Computed values

Q: What does DFT-r2SCAN give for the ordered Hf0.5Ti0.5C (10-14) surface (R-3m) (remark: on (10−14), C next to Hf, H to C)?
A: The r2SCAN final-state (FS) energy of CH4 split into neighbouring adsorbates is 0.62 eV.

Task: estimate the RPBE result for PtAg6 (R-3m) (compare: mixture).
Answer: RPBE equilibrium volume 18.25 Å³/atom and formation energy computed using the RPBE functional 0.036 eV atom⁻¹

Q: What does DFT-r2SCAN give for clinopyroxene CaZnGe2O6 (C2/c)?
A: The orientationally averaged coefficient of linear thermal expansion αL at room temperature from fully quasiharmonic r²SCAN calculations is 10.6 10⁻⁶/K and the degree of cancellation of the positive thermal expansivity contribution by negative-γ phonon modes at room temperature (r2SCAN meta-GGA) is 0.00 %.

Q: What does r2SCAN+rVV10 give for the AgCuCdSnSe4 (110) surface (I-4)?
A: The surface energy is 0.53 J/m².

Task: estimate the DFT-r2SCAN result for the Sr2Ca4N3Cl3 (0001) surface (P-3m1).
Answer: surface energy 0.62 J/m²

Task: estimate the DFT-r2SCAN result for parakeldyshite (Na2ZrSi2O7) (P-1).
Answer: volume per atom 12.4 Å³/atom
As measured, it has a volume of 12.61 Å³/atom (diffraction).

Task: estimate the DFT-r2SCAN result for Pb7In16TiO40 (Fmm2).
Answer: net magnetization 0.00 Bohr magnetons per atom

Task: estimate the r2SCAN+rVV10 result for the La5AuTe4 (310) surface (I4/m).
Answer: work function φ 2.95 eV

Task: estimate the DFT-r2SCAN result for SrRh4Zn8 (I4/mmm).
Answer: volume per atom 15.8 Å³/atom

Q: What does DD-r2SCANH with spin-orbit coupling give for NaCuHf2Se5 (Cmcm)?
A: The Eg^dir − Eg (DD-r2SCANH) is 0.05 eV.

Q: What does RPBE give for the Sc2RuGa8 (113) surface (P4/mmm) (remark: on (113), next to Ga, Ru and Sc)?
A: The RPBE energy barrier for N2 dissociation from the molecularly adsorbed state is 2.45 eV, the RPBE dissociative adsorption energy of N2 (adjacent fragments) is 0.12 eV and the N2 dissociation TS energy (RPBE) is 1.937 eV.

Q: What does r2SCAN+rVV10 give for K5Bi4 (C2/m)?
A: The theoretical bandgap energy is 0.00 eV.

Q: What does DFT-r2SCAN give for the ScNb3N4 (310) surface (Pm-3m)?
A: The surface energy is 1.75 J/m².

Q: What does r2SCAN+rVV10 give for Cd3ZnS4 (P-43m)?
A: The volume per atom is 23.4 Å³/atom.

Task: estimate the DFT-PBEsol result for LiPdAl2 (Fm-3m).
Answer: compression modulus 114 GPa

Task: estimate the DFT-r2SCAN result for the ScCu4Al (100) surface (Cmmm).
Answer: surface energy 1.62 J/m²

Task: estimate the DFT-r2SCAN result for the PrTiSbO6 (10-12) surface (P312).
Answer: surface energy 1.28 J/m²

Q: What does DFT-r2SCAN give for interstitial H in Ag2Ga (P-62m)?
A: The binding energy of a single interstitial H atom is -1.05 eV, the ΔV_rel(H_i) is 7.3 Å^3 and the change in total magnetic moment of the cell on adding one H atom is 0.00 μB.

Task: estimate the DFT-HSE06 result for Dy2TeS2 (Pnma) (remark: 4f levels left out).
Answer: theoretical smallest direct gap 0.70 eV

Q: What does DFT-r2SCAN give for the Ca32Ti7TaN32 (111) surface (P1)?
A: The surface energy is 1.16 J/m².

Q: What does DFT (LDA) give for Zr48CoSi15 (P1)?
A: The crystallographic density Dx is 6.49 g/cm3, the formation energy ΔEcp relative to the most competing phases is 32 meV per atom and the density of states at the Fermi level is 1.01 per eV per atom.

Q: What does DFT-r2SCAN give for Nb3Si (I-4)?
A: The contribution of {001} to the surface area of the equilibrium crystal shape (ECS) is 0.9 %.

Q: What does RPBE give for the (111) surface of Ni3IrSi8 (Pm-3m)?
A: The Ead of H using RPBE is 0.01 eV.

Task: estimate the r2SCAN+U result for the (110) surface of MgNiGe2O6 (C2/c).
Answer: adsorption energy of H2O at a cation site -1.23 eV, adsorption energy of CO at a cation site -0.60 eV and E_ads(CO) − E_ads(H2O) on a metal or metalloid ion 0.62 eV